Simulation summary

At the PBEsol level, t-Te shows an average volume per atom of 32.0 A^3/atom. As measured, it has a volume of 33.77 Å³/atom (diffraction).

At the vdW-DF-cx level, an isolated sheet of ordered PbS0.5Se0.5 (+0.5% biaxial strain in its plane) (remark: doubtful) shows an electron affinity of 3.07 eV.